orthorhombic PtNiGe₂ (Pmc2₁, #26), -3% [001] uniaxial strain; DFT (r2SCAN); density of states within about 0.2 eV of the Fermi level: 0.301 states/eV per atom; energy relative to the unstrained cell: 7.203 meV/atom; uniaxial stress, positive in tension: -5.022 GPa
tetragonal KLaHf₂O₆ (I4̄2m, #121); r2SCAN+D3(BJ) (remark: without LO-TO splitting); highest zone-center phonon: 819 cm-1
trigonal In₄TeSeS₂ (P3m1, #156); rVV10; shear modulus (Hill average): 14.07 GPa; Young's modulus (Hill average): 36.26 GPa; elastic constant C11: 60.22 GPa; elastic constant C12: 21.85 GPa; elastic constant C13: 16.12 GPa; elastic constant C33: 37.38 GPa
monoclinic SiGe (C2/c, #15); DFT (r2SCAN); computed band gap: 0.73 eV [lab value: Si0.5Ge0.5 (alloy, amorphous): optical gap 1.45 eV (film, hydrogenated a-Si,Ge:H, about 50 at.% Ge, glow discharge, Tauc plot)]
tetragonal ScInN₂ (P4/mmm, #123); PET-OMAD-S (machine-learned potential) (remark: without LO-TO splitting); highest zone-center phonon: 521 cm-1
KAgVF6 (F-43m); DFT (PBE); largest spin moment on one atom: 1.057 μB
cubic Li₂O (Fm3̄m, #225); DFT (r2SCAN); volume: 8.0 Å³/atom [lab value: volume 8.23 Å³/atom (diffraction)]
A15 Nb₃Ir, -1.2% (001) biaxial strain; DFT (r2SCAN) (remark: doubtful: the k-mesh, or the interpolation on it, may be too coarse); density of states within about 0.2 eV of the Fermi level: 0.580 states/eV per atom
Hf2Mo2CN (Cmmm), +3% biaxial strain in the (010) plane; RPBE; density of states within about 0.2 eV of the Fermi level: 0.663 states/eV per atom
rhombohedral Y₆TeO₁₂ (R3̄, #148); DFT (PBE); density: 5.383 g/cm³; mean distance to the nearest neighbour: 2.120 Å; lattice constant a: 9.847 Å; lattice constant c: 9.400 Å
Janus SnSSe (P3m1), +2.4% biaxial strain in the (0001) plane, other dimensions held; PBEsol+D3(BJ); energy relative to the unstrained cell: 11.71 meV/atom; mean in-plane stress, positive in tension: 3.472 GPa
tetragonal Ba₂MgCl₄I₂ (I4/mmm, #139); DFT (PBEsol); hole mass (harmonic mean over directions): 1.276 m_e